orthorhombic Pd₂Mg₅Sr (Immm, no. 71)
functional: r2SCAN
second-order elastic constant C11: 62.7 GPa
second-order elastic constant C12: 35.9 GPa
second-order elastic constant C13: 34.2 GPa
second-order elastic constant C22: 87.0 GPa
second-order elastic constant C23: 31.8 GPa
second-order elastic constant C33: 62.4 GPa

monoclinic CuCaF₆ (C2/m, no. 12)
functional: r2SCAN
hole effective mass mh* at 3° from the (001) normal: 2.5 m₀
hole eff. mass (b direction): 3.8 m₀
hole mass 3° off the a-axis: 34 m₀

Pt2ZrGa (Fm-3m)
functional: r2SCAN
Pt–Ga nearest-neighbor distance: 2.80 Å
Pt–Zr nearest-neighbor distance: 2.80 Å

La2RuIr3Si4 (P-4m2)
functional: r2SCAN
shear elastic modulus: 61.1 GPa
elastic modulus (E): 164 GPa
Poisson's ratio: 0.34
crystal density: 10.1 g/cm^3
bulk modulus B: 170 GPa
universal elastic anisotropy index: 0.09

triclinic BiPd₈As₂ (P-1, no. 2)
functional: r2SCAN
ρλ product along the least favorable axis: 27.3 ×10⁻¹⁶ Ω m²

SrPdZn2In (Imm2)
functional: r2SCAN
electron occupation of the 5p subshell per indium atom: 2.9
In 5p-band center vs. EF (occupied states): -2.58 eV

Mg4Te3Se (R3m)
functional: r2SCAN+rVV10
K0: 41 GPa

orthorhombic Li₂O₂ (Cmce, no. 64)
functional: r2SCAN
r2SCAN-calculated gap in the absence of spin-orbit effects: 3.71 eV
measured: Li2O2 (P63/mmc): optical gap 3.0 eV (powder, 295 K, UV/Vis diffuse reflectance)

tetragonal BiZr₈ (I4/mmm, no. 139)
functional: r2SCAN
hyperbolic spectral bandwidth Δ(ħω): 0.00 eV
average imaginary part of the interband relative permittivity (800–2500 nm): 53

tetragonal Ag₂Eu₃ (P4/mbm, no. 127)
functional: r2SCAN
density of electronic states at εF: 0.84 per eV per atom

monoclinic Y₆GeTe₃S₂ (C2/m, no. 12)
functional: HSE06
calculated electronic band gap: 0.0 eV

orthorhombic Hf₂CoLaN₄ (Cmcm, no. 63)
functional: r2SCAN
second-order elastic constant C11: 411 GPa
second-order elastic constant C12: 119 GPa
second-order elastic constant C13: 108 GPa
second-order elastic constant C22: 408 GPa
second-order elastic constant C23: 128 GPa
second-order elastic constant C33: 350 GPa

monoclinic Ni(HSeO₃)₂·4H₂O (C2/c, no. 15)
functional: r2SCAN+U+rVV10
remark: elastically unstable
second-order elastic constant C46: 5.4 GPa

monoclinic Ir₂NiMg (Cm, no. 8)
functional: r2SCAN
density of states at the Fermi level with spin-orbit coupling: 0.62 per eV per atom
cohesion energy calculated with SO coupling: 4.91 eV/atom

triclinic CaFeVP₄O₁₄ (P1, no. 1)
functional: HSE06
size of the largest magnetic moment inside any iron atomic sphere: 4.07 Bohr magnetons
size of the largest magnetic moment inside any vanadium atomic sphere: 1.54 Bohr magnetons

NbSi (Pnma)
functional: r2SCAN
hyperbolic spectral bandwidth Δ(ħω): 0.00 eV
average imaginary part of the interband relative permittivity (800–2500 nm): 35